DFT results

Calculations on Ti2Sn2S7Se (P3m1, trigonal) with DFT (LDA) yield a cell volume per atom of 20.1 Å^3/atom. With DFT (PBEsol), we obtain for Hf4TaC5 (R-3m, rhombohedral) (ε_biax = -1% in the (10-10) plane) a cell volume per atom of 11.8 Å^3/atom. With PET-OMAD-S+D3(BJ) (machine-learned potential), we obtain for Cd2Hg2Cl3I5 (Pmm2, orthorhombic) (remark: doubtful: it relaxed to a cell whose proportions differ from the given one's by over 8%) a cell volume per atom of 32.1 Å^3/atom. With r2SCAN+D3(BJ), we obtain for rock salt cadmium sulphide a cell volume per atom of 20.0 Å^3/atom. Measurements on CdS (F-43m) find a volume of 24.81 Å³/atom (diffraction). With DFT (r2SCAN), we obtain for Rb2KAsF6 (Fm-3m) a cell volume per atom of 18.7 Å^3/atom. With DFT (PBE), we obtain for InBN2 (P-4m2, tetragonal) a cell volume per atom of 10.2 Å^3/atom. Calculations on InGa3N2As2 (Amm2, orthorhombic) with DFT (LDA) yield a cell volume per atom of 17.1 Å^3/atom. With PET-MAD-S 1.6 (machine-learned potential), we obtain for MgZn2O3 (P3m1) (+2.4% biaxial strain in the (0001) plane) a cell volume per atom of 12.0 Å^3/atom. With SevenNet-l3i5 (machine-learned potential), we obtain for BaPbTiSnO6 (Ama2, orthorhombic) a cell volume per atom of 15.7 Å^3/atom. Calculations on YPbPTe (P4/mmm, tetragonal) with vdW-DF-cx yield a cell volume per atom of 28.2 Å^3/atom. Calculations on MgZnTi2O6 (R3) with DFT (PBE) yield a cell volume per atom of 10.6 Å^3/atom. Calculations on B33 ZrNi (Cmcm) (at 15 GPa) with EAM (force field) (remark: doubtful: it relaxed to a cell whose proportions differ from the given one's by over 8%) yield a cell volume per atom of 14.4 Å^3/atom. Experimentally, ZrNi (Cmcm) at ambient pressure has a volume of 16.65 Å³/atom (diffraction). With GFN1-xTB (tight binding), we obtain for CuPt-ordered GaP0.5As0.5 (R3m, rhombohedral) (R3m site ordering, fraction of unlike pairs = 50%) a cell volume per atom of 23.3 Å^3/atom. With DFT (PBEsol), we obtain for Fe3Co2Ni (Cmmm, orthorhombic) (under uniaxial strain of +1.5% in the [100] direction) a cell volume per atom of 11.0 Å^3/atom. With DFT (LDA), we obtain for ordered InP0.5Sb0.5 (R3m, rhombohedral) (under 8 GPa pressure) a cell volume per atom of 25.7 Å^3/atom. With DFT (PBE), we obtain for AsAlN2 (P3m1, trigonal) a cell volume per atom of 14.6 Å^3/atom. With GFN1-xTB (tight binding), we obtain for α-gallium(III) oxide a cell volume per atom of 10.4 Å^3/atom. Experiment gives Ga2O3 (C2/m) a volume of 10.44 Å³/atom (273 K, diffraction). Calculations on TiVC2 (R-3m, rhombohedral) with WC yield a cell volume per atom of 9.4 Å^3/atom. Calculations on Sc2InGaO6 (R3, rhombohedral) with DFT (PBE) yield a cell volume per atom of 11.7 Å^3/atom. With DFT (PBEsol), we obtain for TiNbO4 (P21, monoclinic) a cell volume per atom of 10.1 Å^3/atom. With MACE-MPA-0 (machine-learned potential), we obtain for Sn2SiGeO8 (Immm, orthorhombic) (ε_biax = +1% in the (001) plane) a cell volume per atom of 10.8 Å^3/atom. With rev-vdW-DF2, we obtain for Pb5MgS4Se2 (Amm2, orthorhombic) a cell volume per atom of 26.0 Å^3/atom. With vdW-DF-C09, we obtain for tantalum ditelluride (TaTe2) (P63/mmc, hexagonal) a cell volume per atom of 26.6 Å^3/atom. Experimentally, TaTe2 (C2/m) has a volume of 26.32 Å³/atom (diffraction). Calculations on Re2S2SeTe (P3m1) with DFT (LDA) yield a cell volume per atom of 18.7 Å^3/atom. Calculations on orthorhombic neodymium orthoferrite with PBE+U yield a cell volume per atom of 12.2 Å^3/atom. Experimentally, it has a volume of 11.82 Å³/atom (293 K, diffraction). Calculations on NaAlTe2 (Amm2) with PBE+D3(BJ) yield a cell volume per atom of 27.6 Å^3/atom. With DFT (PBE), we obtain for PbCd2Te3 (Imm2, orthorhombic) a cell volume per atom of 40.6 Å^3/atom. Calculations on PtFe (R-3m, rhombohedral) (ε_biax = -2% in the (0001) plane) with MACE-MPA-0 (machine-learned potential) (remark: not the ground state) yield a cell volume per atom of 13.7 Å^3/atom. In the lab, unstrained PtFe (P4/mmm) shows a volume of 13.80 Å³/atom (diffraction). With PET-MAD-S 1.6+D3(BJ) (machine-learned potential), we obtain for ordered In0.5Al0.5Sb (P-4m2, tetragonal) a cell volume per atom of 31.6 Å^3/atom. With DFT (LDA), we obtain for IrPt3Si4 (Pm, monoclinic) a cell volume per atom of 14.4 Å^3/atom. Calculations on hafnium orthosilicate (HfSiO4) (P-6m2, hexagonal) (ε_biax = -1.5% in the (0001) plane) with DFT (PBEsol) yield a cell volume per atom of 22.7 Å^3/atom. In the lab, unstrained HfSiO4 (I41/amd) shows a volume of 10.73 Å³/atom (diffraction). With DFT (PBEsol), we obtain for SnGeO4 (Cmmm) (+1.5% uniaxial strain along [001]) a cell volume per atom of 10.8 Å^3/atom.